Fe2NiSi (F-43m) was studied in DFT-r2SCAN, where its largest atomic magnetic moment equals 2.90 μ_B, its magnetisation μ0M equals 1.42 T and its Fermi-level spin polarization magnitude equals 20 %. Experiment gives it a saturation moment per atom of 1.025 μB (inverse Heusler, Hg2CuTi type, SQUID magnetometry). Within DFT-r2SCAN, CaMn2As2 (P-3m1) is found to have a largest atomic magnetic moment of 4.05 μ_B, a magnetisation μ0M of 0.00 T and an energy gain of the FM state over the most stable alternative spin configuration of -329 meV per magnetic atom. Ba2ThMn2As4 (C2/m) was studied in DFT-r2SCAN, where its largest atomic magnetic moment equals 4.03 μ_B, its magnetisation μ0M equals 0.00 T and its energy gain of the FM state over the most stable alternative spin configuration equals -220 meV per magnetic atom. Within DFT-r2SCAN, Zr2V3Os (R-3m) (remark: the magnetic order is undecided) is found to have a largest atomic magnetic moment of 0.35 μ_B, a magnetisation μ0M of 0.01 T, a Fermi-level spin polarization magnitude of 4 % and an energy gain of the FM state over the most stable alternative spin configuration of -1 meV per magnetic atom. Fe3Pt2Ga (Cmmm) was studied in r2SCAN+rVV10, where its largest atomic magnetic moment equals 3.11 μ_B, its magnetisation μ0M equals 1.31 T, its Fermi-level spin polarization magnitude equals 61 % and its energy gain of the FM state over the most stable alternative spin configuration equals 61 meV per magnetic atom. RaBaBi (P4/nmm) was studied in r2SCAN+rVV10, where its largest atomic magnetic moment equals 0.24 μ_B, its magnetisation μ0M equals 0.00 T and its energy gain of the FM state over the most stable alternative spin configuration equals -12 meV per magnetic atom. AcS3 (P63/m) was studied in DFT-r2SCAN (remark: the magnetic order is undecided), where its largest atomic magnetic moment equals 0.78 μ_B, its magnetisation μ0M equals 0.09 T and its energy gain of the FM state over the most stable alternative spin configuration equals -5 meV per magnetic atom. Within r2SCAN+rVV10, Zr3PSBr3 (P3m1) (remark: the magnetic order is undecided) is found to have a largest atomic magnetic moment of 0.48 μ_B, a magnetisation μ0M of 0.06 T, a Fermi-level spin polarization magnitude of 18 % and an energy gain of the FM state over the most stable alternative spin configuration of 0.0 meV per magnetic atom. Within r2SCAN+rVV10, scandium(II) iodide (ScI2) (P-3m1) (remark: the magnetic order is undecided) is found to have a largest atomic magnetic moment of 0.27 μ_B, a magnetisation μ0M of 0.00 T, a Fermi-level spin polarization magnitude of 0.0 % and an energy gain of the FM state over the most stable alternative spin configuration of -4 meV per magnetic atom. Within DFT-r2SCAN, V2SnC MAX phase (P63/mmc) (remark: the magnetic order is undecided) is found to have a largest atomic magnetic moment of 0.29 μ_B, a magnetisation μ0M of 0.00 T, a Fermi-level spin polarization magnitude of 0.0 % and an energy gain of the FM state over the most stable alternative spin configuration of -1 meV per magnetic atom. CuNi3O4 (Pm-3m) was studied in DFT-r2SCAN, where its largest atomic magnetic moment equals 1.58 μ_B, its magnetisation μ0M equals 0.00 T, its Fermi-level spin polarization magnitude equals 0.0 % and its energy gain of the FM state over the most stable alternative spin configuration equals -152 meV per magnetic atom. BiNiO3 (R3c) was studied in DFT-r2SCAN, where its largest atomic magnetic moment equals 1.41 μ_B, its magnetisation μ0M equals 0.00 T and its energy gain of the FM state over the most stable alternative spin configuration equals -5 meV per magnetic atom. As measured, BiNiO3 (P-1) has an ordered moment of 1.76 μB (for Ni, 5 K, neutron powder diffraction). Ca2CoSi2O7 (P-421m) was studied in DFT-r2SCAN, where its largest atomic magnetic moment equals 2.44 μ_B, its magnetisation μ0M equals 0.00 T and its energy gain of the FM state over the most stable alternative spin configuration equals -6 meV per magnetic atom. When Ca2CoSi2O7 (P-421m) is measured, the ordered moment is 3.1 μB (melilite (averaged tetragonal structure), single crystal, for Co, 2 K, single-crystal neutron diffraction). MnRuAs (P-62m) was studied in DFT-r2SCAN, where its largest atomic magnetic moment equals 3.90 μ_B, its Fermi-level spin polarization magnitude equals 50 % and its energy gain of the FM state over the most stable alternative spin configuration equals 37 meV per magnetic atom. Within DFT-r2SCAN, Ce3MgAlS7 (P63) (remark: the magnetic order is undecided) is found to have a largest atomic magnetic moment of 0.99 μ_B, a magnetisation μ0M of 0.13 T and an energy gain of the FM state over the most stable alternative spin configuration of -7 meV per magnetic atom. Within DFT-r2SCAN, LiSmMnO4 (I4mm) (remark: 4f moments left out) is found to have a largest atomic magnetic moment of 2.30 μ_B, a magnetisation μ0M of 0.00 T and an energy gain of the FM state over the most stable alternative spin configuration of -6 meV per magnetic atom.